First-principles data

Lu2Si2O7 (C2/m) by r²SCAN => calculated band gap 5.31 eV; vs experiment: optical gap = 7.15 eV (10 K, exciton peak in synchrotron VUV luminescence excitation)
FeB-type HfSi, [100] axis strained uniaxially by -1% by r²SCAN => calculated band gap 0.00 eV
orthorhombic VHfTa2Si2 (#38), external pressure of 6 GPa by GGA-PBE => calculated band gap 0.00 eV
tetragonal CuSe (#129) by r2SCAN+D4 => calculated band gap 0.00 eV
trigonal Ca3Zn2CdS3Se3 (#157) by GGA-PBE => calculated band gap 1.55 eV
WGeSiO6 (P2), +1.6% biaxial strain in the (010) plane by GGA-PBE => calculated band gap 2.87 eV
monoclinic ordered RuGe0.5Si0.5 (#4), [010] axis strained uniaxially by +1.6% by HSE06@PBE (remark: doubtful: the step to a band edge, which was taken from another method's bands, may not hold here) => calculated band gap 0.17 eV; vs experiment: unstrained RuGe0.5Si0.5 (alloy, P213): band gap = 0.2 eV (electrical transport)
tetragonal TaMoCo6 (#123), external pressure of 2.5 GPa by GGA-PBEsol => calculated band gap 0.00 eV
orthorhombic SrBiO2I (#63) by HSE06@PBE => calculated band gap 3.82 eV
orthorhombic PtAuNiAl (#47), external pressure of 9 GPa by GGA-PBE => calculated band gap 0.00 eV
monoclinic Cd2VAsO7 (#12), shear strain of +3.6% between the [100] and [010] directions by GGA-PBE (remark: doubtful: the k-points may have missed a band edge, or a crossing of bands) => calculated band gap 2.72 eV
cubic Li2BiNbO6 (#225), cell parameters taken from Li2TaNbO6 by revTPSS => calculated band gap 1.72 eV
trigonal ordered YIn0.5Ga1.5N3 (#157), (0001) in-plane biaxial strain of -1% by HSE06@PBE => calculated band gap 2.11 eV
rhombohedral Zr5Al2C3 (#166), (11-20) in-plane biaxial strain of -1.6% by AM05 => calculated band gap 0.00 eV
monoclinic ordered NaAl0.5In0.5Si2O6 (#5), biaxially strained by +2.4% in the (001) plane, cell otherwise fixed by PBE0@PBE => calculated band gap 6.48 eV
zinc-blende ZnSe (#216) by HSE06+SOC => calculated band gap 2.13 eV; vs experiment: band gap = 2.7 eV (bulk)